First-principles data

Na<sub>2</sub>Si<sub>2</sub>Se<sub>5</sub> (Cmcm), biaxially strained by -1.5% in the (100) plane
functional: PBEsol
mean atomic volume: 25.9 A^3/atom

Al<sub>2</sub>AsSb (P-4m2), biaxially strained by +3% in the (001) plane
functional: revPBE
mean atomic volume: 28.2 A^3/atom

In5Sb3As2 (I-4m2)
functional: PBE
mean atomic volume: 33.7 A^3/atom

AgGaOS (Pmm2), biaxially strained by -2.4% in the (010) plane
functional: PET-MAD-S 1.6 (machine-learned potential)
mean atomic volume: 16.8 A^3/atom

SnPbS<sub>2</sub> (P4/mmm)
functional: vdW-DF-C09
mean atomic volume: 25.4 A^3/atom

Fe<sub>3</sub>AlO<sub>6</sub> (R3), uniaxial [0001] strain of +0.8%
functional: SevenNet-l3i5 (machine-learned potential)
mean atomic volume: 10.1 A^3/atom

CuAu-I AlGaAs<sub>2</sub>, uniaxial [100] strain of +1%
functional: PET-OMAD-S+D3(BJ) (machine-learned potential)
mean atomic volume: 22.3 A^3/atom

GaAlPSb (R3m)
functional: PBE
mean atomic volume: 25.1 A^3/atom

LiRuIn<sub>2</sub> (Fm-3m)
functional: MS2
mean atomic volume: 16.6 A^3/atom
measured: volume = 16.69 Å³/atom (diffraction)

cubic lead zirconium oxide (Pm-3m)
functional: PBEsol
mean atomic volume: 14.1 A^3/atom
measured: PbZrO3 (Pbam): volume = 14.27 Å³/atom (100 K, diffraction)

SrHfSb<sub>2</sub>S<sub>2</sub> (P4mm)
functional: PBEsol
mean atomic volume: 23.6 A^3/atom

GeSb<sub>2</sub>S<sub>4</sub> (R-3m)
functional: rVV10
mean atomic volume: 23.4 A^3/atom

Ca2Cl3Br (P3m1)
functional: PET-MAD-S 1.6+D3(BJ) (machine-learned potential)
mean atomic volume: 28.6 A^3/atom

Mn3Fe3Ge2 (P-6m2), -4.5% uniaxial strain along [0001]
functional: CHGNet 0.3.0 (machine-learned potential)
mean atomic volume: 11.9 A^3/atom

CdZnGa<sub>4</sub>O<sub>8</sub> (C2/m), biaxially strained by +0.5% in the (001) plane
functional: SevenNet-0 (machine-learned potential)
mean atomic volume: 11.4 A^3/atom

MnZnS<sub>2</sub> (Cm), biaxially strained by -1.5% in the (010) plane
functional: PET-OMat-S (machine-learned potential)
mean atomic volume: 20.8 A^3/atom